Simulation summary

Q: What does r²SCAN give for La3Pd7B2 (space group R-3m)?
A: The permittivity at 633 nm (ε1) is -0.75 and the permittivity at 633 nm (ε2) is 19.

Task: estimate the r²SCAN result for Sr3Ni2Ge4 (space group C2/m).
Answer: permittivity at 633 nm (ε1) -0.36 and permittivity at 633 nm (ε2) 11

Task: estimate the r2SCAN+rVV10 result for C$_{22}$H$_{28}$CoN$_{2}$O$_{10}$ (space group No. 2).
Answer: nearest neighbours (H–O) 0.98 Å, nearest neighbours (H–C) 1.08 Å, nearest neighbours (C–O) 1.26 Å, nearest neighbours (N–C) 1.33 Å, nearest neighbours (C–C) 1.37 Å and nearest neighbours (Co–O) 2.03 Å

Task: estimate the r2SCAN+U result for BaCo2F6 (space group P-31m).
Answer: magnetisation 0.49 T

Q: What does r2SCAN+rVV10 give for Sr6Si2NBr (space group Fm-3m)?
A: The calculated least direct gap is 0.30 eV.

Q: What does r²SCAN give for BaF$_{3}$ (space group No. 59)?
A: The electron mass (along b) is 4.5 m_e.

Q: What does r2SCAN+rVV10 give for Ba$_{4}$Fe$_{3}$Se$_{10}$ (space group No. 14)?
A: The energy above hull is 0.0 meV/atom, the cohesive energy is 4.33 eV/atom and the density is 5.51 g/cm³.

Task: estimate the r²SCAN result for AgGa4Bi (space group C2/m).
Answer: width of hyperbolic range 0.00 eV and mean interband ε2 from 800 to 2500 nm 74

Q: What does r2SCAN shifted to the HSE06 gap give for orthorhombic KGdF$_{4}$?
A: The onset of direct absorption at 1 per μm is 9.52 eV, the calculated onset above band gap is 0.11 eV, the onset of direct absorption at 10 per μm is 9.83 eV, the direct absorption at 589 nm is 0.00 per μm and the efficiency of an ideal solar cell 0.5 μm thick by direct absorption is 0.0 %.

Experimentally, BaIr2In9 (P6/mmm) has a volume of 24.16 Å³/atom (293 K, diffraction).
Q: What does r²SCAN give for BaIr$_{2}$In$_{9}$ (space group No. 191)?
A: The volume is 24.9 Å³ per atom.

Q: What does r2SCAN+rVV10 give for Bi$_{2}$O$_{2}$ICl (space group No. 99)?
A: The volume is 21.6 Å³ per atom.

Task: estimate the r²SCAN result for Y4Ru2Zn (space group R-3m).
Answer: states at the Fermi level 0.63 per eV per atom

Q: What does r2SCAN+U+rVV10 give for Mn(N$_{2}$H$_{5}$)$_{2}$(SO$_{4}$)$_{2}$ (manganese hydrazinium sulfate) (space group No. 2)?
A: The elastic constant (C11) is 99.2 GPa, the elastic constant (C12) is 37.2 GPa, the elastic constant (C13) is 26.0 GPa, the elastic constant (C22) is 58.5 GPa, the elastic constant (C23) is 23.3 GPa and the elastic constant (C33) is 74.6 GPa.

Task: estimate the r2SCAN+rVV10 result for Rb2NbBr2Cl4 (space group I4/mmm).
Answer: electron density of states mass 1.4 m_e, effective density of conduction states at 300 K 4e+19 per cm³, distance to the next conduction band of its spin 0.04 eV, distance to the conduction bottom of the other spin 0.45 eV, hole mass 1.9 m_e and hole density of states mass 1.2 m_e

Q: What does r²SCAN give for Nb$_{2}$Pd$_{9}$Au (space group No. 123)?
A: The unscreened plasma energy of free electrons is 3.01 eV, the least unscreened plasma energy over polarisations is 2.11 eV, the lowest plasmon is 8.79 eV, the plasmonic quality −ε1/ε2 at 633 nm is 0.00, the sunlight absorbed by an opaque piece is 37 % and the daylight through a 10 nm film is 11 %.

Q: What does r2SCAN+rVV10 give for Li3LaY2Te6 (space group C2/m)?
A: The mean Bader charge (Li) is 0.91 e, the mean Bader charge (La) is 1.73 e, the mean Bader charge (Y) is 1.87 e and the mean Bader charge (Te) is -1.36 e.

Task: estimate the r²SCAN result for Y$_{2}$RuAu (space group No. 123).
Answer: reflectance (450 nm) 47 %, reflectance (550 nm) 46 %, reflectance (633 nm) 54 % and reflectance (650 nm) 55 %

Q: What does r²SCAN give for Mg$_{4}$IrGa (space group No. 140)?
A: The states at Fermi level with spin-orbit coupling is 0.39 per eV per atom.

Task: estimate the r2SCAN+rVV10 result for C14H12F2N6O2S (space group P-1).
Answer: hole mass (at 4° from a) 5.4 m_e and hole mass (at 7° from b) 41 m_e

Task: estimate the r2SCAN+U result for Ba$_{2}$Co(OH)$_{6}$ (space group No. 14).
Answer: electron density of states mass 15 m_e, effective density of conduction states at 300 K 1.5e+21 per cm³, distance to the next conduction band of its spin 0.21 eV, hole mass 12 m_e, hole density of states mass 12 m_e and effective density of valence states at 300 K 1e+21 per cm³

Task: estimate the r2SCAN shifted to the HSE06 gap result for LiMg2NpO6 (space group R3).
Answer: refractive index at 589 nm (across c) 2.14 and refractive index at 589 nm (along c) 2.11

Task: estimate the r2SCAN+U+rVV10 result for KCr2F12 (space group P-1).
Answer: nearest neighbours (Cr–F) 1.71 Å and nearest neighbours (K–F) 2.78 Å

Task: estimate the r2SCAN+rVV10 result for C$_{13}$H$_{14}$O$_{3}$S (space group No. 2).
Answer: electrons per atom (filled shells, S 3p) 4.0 and band centre from the valence band top (filled shells, S 3p) -2.57 eV

Task: estimate the r²SCAN result for V$_{2}$Ni$_{3}$Si (space group No. 166).
Answer: shear modulus 128 GPa, Young's modulus 317 GPa, Poisson ratio 0.23, density 7.21 g/cm³, hydrostatic bulk modulus 198 GPa and universal anisotropy index 0.05

Task: estimate the r²SCAN result for cubic lutetium pyrogermanate.
Answer: electrons per atom (filled shells, Lu 5d) 1.1, band centre from the valence band top (filled shells, Lu 5d) -3.02 eV, electrons per atom (filled shells, Lu 4f) 14, band centre from the valence band top (filled shells, Lu 4f) -1.94 eV, electrons per atom (filled shells, Ge 4s) 0.6 and band centre from the valence band top (filled shells, Ge 4s) -7.44 eV

Q: What does r²SCAN give for YFe2B2 (space group I4/mmm)?
A: The nearest neighbours (Fe–B) is 2.08 Å and the nearest neighbours (Y–B) is 2.78 Å.

Task: estimate the r²SCAN result for Ni3CuGe (space group Cmcm).
Answer: electrons per atom (filled shells, Ge 4p) 3.2 and band centre from the Fermi level (filled shells, Ge 4p) -4.94 eV

Q: What does r²SCAN give for BaMg$_{2}$Ag (space group No. 63)?
A: The mean Bader basin volume (Ba) is 32.5 Å³, the mean Bader basin volume (Mg) is 18.7 Å³ and the mean Bader basin volume (Ag) is 48.0 Å³.

Q: What does r2SCAN+rVV10 give for KLiHg$_{2}$Cl$_{6}$ (space group No. 148)?
A: The hole mass (in the ab plane) is 2.9 m_e.

Q: What does r²SCAN give for Fe2Ni2Cu (space group C2/m)?
A: The interband ε2 (0.5 eV) is 53, the interband ε2 (0.75 eV) is 29, the interband ε2 (1 eV) is 24, the interband ε2 (1.25 eV) is 20, the interband ε2 (1.5 eV) is 21 and the interband ε2 (2 eV) is 21.

Q: What does r²SCAN give for Hf$_{4}$C$_{2}$As (space group No. 63)?
A: The states at the Fermi level per eV per atom of its element (Hf 5d) is 0.38, the states at the Fermi level per eV per atom of its element (C 2p) is 0.055, the states at the Fermi level per eV per atom of its element (As 4s) is 0.006 and the states at the Fermi level per eV per atom of its element (As 4p) is 0.033.

Task: estimate the r2SCAN+rVV10 result for ordered In$_{0.8}$Ga$_{0.2}$Br (space group No. 87).
Answer: electron mass (in the ab plane) 0.33 m_e and electron mass (along c) 0.94 m_e